With r2SCAN, we obtain for Pb2ZnTe3 in R3m, No. 160 a volume per atom of 34 Å³ per atom.
With r2SCAN+rVV10, we obtain for LiAlF4 (lithium aluminum tetrafluoride) in P3_121, No. 152 a volume per atom of 14 Å³ per atom.
With HSE06, we obtain for cubic lead hafnium oxide in Pm-3m, No. 221 a volume per atom of 14 Å³ per atom. As measured, PbHfO3 (Pbam) has a volume of 14.10 Å³/atom (100 K, diffraction).
Calculations on Hf2NbTe2 in I4/mmm with vdW-DF3-opt2 yield a volume per atom of 24 Å³ per atom.
With r2SCAN+rVV10, we obtain for K2Zn(SeO3)2 in R-3m, No. 166 a volume per atom of 15 Å³ per atom.
With r2SCAN, we obtain for KCoO2 in P6_3/mmc, No. 194 a volume per atom of 11 Å³ per atom. In the lab, KCoO2 (P4/nmm) shows a volume of 14.36 Å³/atom (diffraction).
With rev-vdW-DF2, we obtain for K3ReNCl5 in P1 a volume per atom of 26 Å³ per atom.
Calculations on Ga2AlN3 in Cmc21 with HSE06 yield a volume per atom of 11 Å³ per atom.
With r2SCAN, we obtain for Na2Cd3SnBi4 in Cm (no spin) a volume per atom of 32 Å³ per atom.
Calculations on MgSnF4 in P-1, No. 2 with r2SCAN+rVV10 yield a volume per atom of 13 Å³ per atom.
With r2SCAN, we obtain for LiScMg2Sn2 in Fdd2, No. 43 a volume per atom of 26 Å³ per atom.
With HSE06, we obtain for spinel tritin tetranitride a volume per atom of 13 Å³ per atom.